Calculated properties

r2SCAN run on orthorhombic ordered Mg₀.₅Cd₀.₅S (010) surface (space group Pmmn, No. 59), 7.9 Å thick finished: calculated band gap = 1.68 eV
r2SCAN run on trigonal RhPd (11-20) surface (space group P3m1, No. 156), 5.4 Å thick finished: calculated band gap = 0.00 eV
HISS run on monoclinic Ni₂AgSn₄ (space group C2/m, No. 12) finished: calculated band gap = 0.00 eV
GW (G0W0 from r²SCAN) run on monoclinic ordered AlP₀.₆₂₅As₀.₃₇₅ (space group Pm, No. 6) finished: calculated band gap = 2.13 eV
HSE06 run on rhombohedral Cs₄Na₄Tl₄Bi₃Sb (space group R3m, No. 160) finished: calculated band gap = 0.61 eV
HSE06 run on Ti2WRh (space group P4/mmm), (110) surface, 8.7 Å film finished: calculated band gap = 0.00 eV
PBEsol run on tetragonal Cs₂SnBr₄I₂ (100) surface (space group I4/mmm, No. 139), 15.9 Å thick finished: calculated band gap = 0.86 eV [experiment: Cs2SnBr4I2 (alloy, Fm-3m): band gap = 1.63 eV (film, from diffuse reflectance spectra)]
PBEsol run on scheelite-type BaWO₄ finished: calculated band gap = 4.61 eV
HSE06 run on tetragonal TaNb₂C₃ (100) surface (space group P4/nmm, No. 129), 6.3 Å thick finished: calculated band gap = 0.00 eV
LDA run on α-V2O5 (space group Pmmn) finished: calculated band gap = 1.78 eV [experiment: band gap = 2.1 eV]
HSE06+D3(BJ) run on VSnS4 (space group C2/m) (remark: doubtful: the cells may be in different spin or electronic states, so their differences needn't come from the stated change) finished: calculated band gap = 0.00 eV
HSE06 run on monoclinic ZnCdHg₄Se₂Te₄ (space group C2, No. 5) finished: calculated band gap = 1.95 eV
HSE06 run on Hg2TeS (space group P1) finished: calculated band gap = 1.24 eV
HSE06 run on orthorhombic Ca₂YAu₃ (010) surface (space group Cmmm, No. 65), 7.6 Å thick finished: calculated band gap = 0.00 eV
HSE06 run on monoclinic Hf₅Cr₃Zn₄N₄ (space group Cm, No. 8) finished: calculated band gap = 0.00 eV
HSE12s run on Ti2AgAl3 (space group P3m1), (11-20) surface, 4.4 Å film finished: calculated band gap = 0.00 eV
PBEsol run on hexagonal Pt₅Al (space group P-62m, No. 189) finished: calculated band gap = 0.00 eV
HSE06 run on Ba2PI (space group R-3m), (11-20) surface, 11.7 Å film finished: calculated band gap = 1.69 eV
HSE06+D3 run on monoclinic SiSSe (space group P2₁/c, No. 14) finished: calculated band gap = 3.89 eV
HSE06 run on tetragonal BaFe₂Si₂ (100) surface (space group I4/mmm, No. 139), 8.1 Å thick finished: calculated band gap = 0.00 eV
HSE06 run on monoclinic Cu₂HgSnSe₃Te (space group Cm, No. 8) (remark: doubtful) finished: calculated band gap = 0.28 eV
vdW-DF-cx run on orthorhombic Mg₅Rh₆Sn (010) surface (space group Cmmm, No. 65), 13.1 Å thick finished: calculated band gap = 0.00 eV
HSE06 run on monoclinic PbSnS₂ (010) surface (space group C2/m, No. 12), 10.3 Å thick finished: calculated band gap = 0.16 eV [experiment: bulk PbSnS2 (Pnma): optical gap = 1.05 eV]
LDA run on monoclinic ScNiAl₄ (110) surface (space group P2₁/m, No. 11), 11.4 Å thick finished: calculated band gap = 0.00 eV